Calculated properties

With HSE06 with spin-orbit coupling where it matters, averaged at 300 K, over all directions, we obtain for YCuTe2 in P2/m, monoclinic a mean hole mass in HSE06 of 0.30 mₑ.
Calculations on CsCl-type RhIn in Pm-3m, cubic with DFT (r2SCAN) yield a volume of 16.4 Å³/atom. In the lab, it shows a volume of 16.32 Å³/atom (diffraction).